Computed values

PBEsol run on tetragonal CaGaN (P4/nmm, No. 129), point defect C(N), 1 out of 8 finished: substitution energy = 3.46 eV
PBEsol run on GdFeO3-type barium zirconium sulfide, (100) facet, film thickness 3.5 Å finished: calculated bandgap energy = 0.66 eV; vs observed: bulk BaZrS3 (Pnma): band gap = 1.78 eV (powder, diffuse reflectance)